Ba₂La₂Cu₂Se₃S₃ (Pm), 1:1 superlattice | HSE06 hybrid DFT | average nearest-neighbor distance for sulfur atoms: 2.554 Å | average nearest-neighbor distance for selenium atoms: 2.665 Å
HfVSe₂S₂ (P-3m1), 2:2 superlattice | rVV10 | net spin moment: 0.19 μ_B/atom
In2Au4BiSb (Amm2), 1 + 1 superlattice | HSE06 hybrid DFT (remark: doubtful: it includes the strain energy of another functional's geometry) | ΔEf: -0.10 eV per atom
gamma′-TaCo₃ | r2SCAN meta-GGA | calculated energy gap: 0.00 eV
YPtSiGe (C2/m), 2:2 superlattice | OFR2 | DOS near EF (about ±0.4 eV): 0.317 states/eV per atom
CsCN (R3m) | WC | ΔEf: -0.23 eV per atom [measured: CsCN (Pm-3m): formation enthalpy = -121 kJ/mol, or -0.418 eV/atom (298.15 K)]
YLuAg₂Te₄ (P-3m1), 1:1 superlattice | r2SCAN meta-GGA | ΔEf: -1.05 eV per atom
LiCo₂Si (Fm-3m) | SevenNet-0 (machine-learned potential) | bulk modulus: 167 GPa
Mo₂RuPtSi₂ (P2₁/c), 2:2 superlattice | r2SCAN+SOC | DOS near EF (about ±0.4 eV): 0.706 states/eV per atom
Hf₂GaC (R3m) | PET-OMat-S (machine-learned potential) | mean atomic volume: 16.5 Å³ per atom
Mg2SnGeO6 (Amm2), 2 + 2 superlattice | G0W0+BSE | reflectance (589 nm): 10.14 % | refractive index n (λ = 589 nm): 1.934
Sc₂ZnSe (Cmcm) | PET-MAD-S 1.6 (machine-learned potential) | Debye temperature derived from elastic moduli: 341.7 K
SnPbSb₂O₄Cl₂ (Amm2) | r2SCAN meta-GGA | hole effective mass mh* harmonically averaged over directions: 1.201 mₑ
WFePt₂ (P4/mmm) | DFT (PBEsol) | net spin moment: 0.82 μ_B/atom
CoNiPt₂ (Pmmm), 1:1 superlattice | EAM (force field) | modulus of rigidity (Hill average): 60.90 GPa | E_Hill: 167.5 GPa | polycrystalline Poisson's ratio ν (Hill average): 0.375 | longitudinal sound velocity vl (polycrystalline): 4.294 km s⁻¹ | transverse acoustic velocity vT in polycrystalline form: 1.919 km s⁻¹ | Debye temperature derived from elastic moduli: 275.9 K
Zr2Al (Cmcm) | r2SCAN meta-GGA | ΔEf: -0.32 eV per atom
AuCO3 (R-3c) | AM05 | DOS near EF (about ±0.4 eV): 0.502 states/eV per atom
ScTe (P6₃/mmc) | DFT-LDA | mean atomic volume: 23.8 Å³ per atom [measured: volume = 24.71 Å³/atom (293 K, diffraction)]
Ti₄CrWAl₄ (P4/m) | DFT (PBEsol) | mean atomic volume: 15.9 Å³ per atom
tetragonal SiS2 (I-42d) | optB88-vdW | ΔEf: -0.82 eV per atom [measured: SiS2 (Ibam): formation enthalpy = -250.6 kJ/mol (298 K)]
CuBSeS (P-4), 2 + 2 superlattice | r2SCAN meta-GGA | ΔEf: -0.31 eV per atom
AgCuCdSnSe₂S₂ (C2), 1:1 superlattice | DFT (PBEsol) | ΔEf: -0.34 eV per atom
BaCu₃Si (P4/nmm) | vdW-DF-cx | DOS near EF (about ±0.4 eV): 0.474 states/eV per atom
HfPdRuCu (P4/mmm), 1 + 1 superlattice | PET-OMAD-S (machine-learned potential) | bulk modulus: 183 GPa